{"formula": "Zn₃HgSSe₂Te", "sg": "Pm", "xc": "optB86b-vdW", "volume per atom [Å3/atom]": 25.2}
{"formula": "zinc-blende copper monochloride", "case": "initially cubic ZB", "xc": "CHGNet 0.3.0 (machine-learned potential)", "Hill shear modulus [GPa]": 5.39, "Young's modulus (Voigt–Reuss–Hill average) [GPa]": 15.71, "energy relative to wurtzite [meV per atom]": -1.77, "VRH Poisson's ratio": 0.458, "polycrystalline longitudinal sound velocity [km/s]": 4.076, "polycrystalline transverse sound velocity [km/s]": 1.136, "observed": "shear modulus = 8.78 GPa (zincblende, Hill average from single-crystal stiffnesses, ultrasonic pulse), Young's modulus = 24.8 GPa, Poisson's ratio = 0.396 (zincblende, Hill average from single-crystal stiffnesses, ultrasonic pulse), longitudinal speed of sound = 3.512 km/s (zincblende, Hill average from single-crystal stiffnesses, ultrasonic pulse), transverse speed of sound = 1.456 km/s (zincblende, Hill average from single-crystal stiffnesses, ultrasonic pulse)"}
{"formula": "AlAg", "sg": "C2/m", "case": "-0.5% biaxial strain in the (100) plane", "xc": "PBE+D4", "electronic DOS in a window of about ±0.2 eV centered on the Fermi energy [states/eV per atom]": 0.360, "⟨vF⟩ [10⁵ m/s]": 9.300, "E_strained − E_unstrained [meV per atom]": 0.308, "⟨σ∥⟩ (tension positive) [GPa]": -0.498}
{"formula": "RuNiGe₂", "sg": "P2₁", "xc": "MACE-MPA-0 (machine-learned potential)", "volume per atom [Å3/atom]": 13.7}
{"formula": "Sr2HfSnO6", "sg": "I4/m", "xc": "HSE06@PBE", "calculated Eg [eV]": 5.97}
{"formula": "niobium monophosphide", "sg": "I4₁md", "case": "(001) biaxial strain, ε = -2%", "xc": "DFT-PBEsol", "E_strained − E_unstrained [meV per atom]": 15.03, "⟨σ∥⟩ (tension positive) [GPa]": -7.719}
{"formula": "CuGaBr₄", "sg": "C2/m", "case": "under uniaxial strain of +0.5% in the [010] direction", "xc": "PBE+D3(BJ)", "cell length b [Å]": 3.772, "cell length c [Å]": 6.457, "density [g/cc]": 5.084, "nearest-neighbor distance averaged over all atoms [Å]": 2.553, "shortest Cu nearest-neighbour distance [Å]": 2.620, "maximum first-shell bond length around copper [Å]": 2.653}
{"formula": "Rb₂BrCl", "sg": "P4/mmm", "xc": "DFT-PBE", "heat of formation [eV/atom]": -1.91}
{"formula": "Hg2BeTe3", "sg": "P3m1", "xc": "MACE-MPA-0 (machine-learned potential)", "Hill shear modulus [GPa]": 15.18, "Young's modulus (Voigt–Reuss–Hill average) [GPa]": 40.46, "elastic stiffness c11 [GPa]": 60.28, "elastic stiffness c12 [GPa]": 30.76, "elastic stiffness c13 [GPa]": 24.97, "elastic stiffness c33 [GPa]": 83.19}
{"formula": "Sr₂TiPbO₆", "sg": "P4/mmm", "case": "pressurized to 2.5 GPa", "xc": "LDA+U", "calculated Eg [eV]": 1.18}
{"formula": "RbGeBrI₂", "sg": "Cm", "xc": "DFT-PBEsol", "calculated Eg [eV]": 0.69}
{"formula": "cadmoselite (cadmium(II) selenide)", "xc": "DFT (r2SCAN)", "elastic stiffness c33 [GPa]": 82.25, "elastic stiffness c44 [GPa]": 12.85, "VRH Poisson's ratio": 0.371, "polycrystalline longitudinal sound velocity [km/s]": 3.619, "polycrystalline transverse sound velocity [km/s]": 1.641, "elastic-constant Debye temperature TD [K]": 179.4, "observed": "C33 = 84.3 GPa, C44 = 13.17 GPa (hexagonal, single crystal, constant electric field), Poisson's ratio = 0.38 (polycrystal, 295 K, from pulse-echo speeds of sound), longitudinal speed of sound = 3.86 km/s (single crystal, 300 K, piezoelectrically active mode), transverse speed of sound = 1.622 km/s (polycrystal, 295 K, ultrasonic pulse-echo), Debye temperature = 181 K"}